Computed values

According to GW (G0W0@LDA), wurtzite boron nitride (+1% biaxial strain in the (11-20) plane) has a calculated band gap E_g of 7.00 eV. Measurements on unstrained BN (hexagonal layered, P63/mmc) find a band gap of 6.08 eV (two-photon excitation spectroscopy).
According to DFT-HSE06, rutile TiO2 (space group P42/mnm) (-2% uniaxial strain along [001]) has a calculated direct gap E_g,dir of 3.365 eV. Experimentally, unstrained TiO2 (rutile, P42/mnm) has a smallest direct gap of 3.2 eV.
According to DFT-r2SCAN, ordered Cd0.2Mg0.8O (space group I-4m2, No. 119) (+1.6% biaxial strain in the (001) plane, other dimensions held) has an elastic strain energy of 4.862 meV atom⁻¹ and an average in-plane stress (tensile positive) of 3.904 GPa.
At the DFT-HSE06 level, ordered AlSe0.75S0.25 (space group P3m1, No. 156) (+0.5% uniaxial strain along [11-20]) shows a calculated band gap E_g of 1.74 eV.
According to DFT-PBE, wurtzite CdSe (space group P63mc) (started as wurtzite) has a calculated band gap E_g of 0.55 eV. In the lab, it shows a band gap of 1.7 eV (hexagonal).
At the HSE06@PBE level, wurtzite zinc sulfide (space group P6_3mc, No. 186) shows a calculated direct gap E_g,dir of 3.482 eV. Experiment gives it a band gap of 3.91 eV (2H, 2 K, gap at Gamma).
According to DFT-PBEsol, Pb2GeS3 (space group P-3m1) (-2.4% biaxial strain in the (0001) plane) has an out-of-plane strain ε_⊥ for the (0001) orientation of 2.356 %.
At the DFT-PBEsol level, Th5Sb3 (space group P6_3/mcm, No. 193) shows a volume of 29.4 Å³ per atom.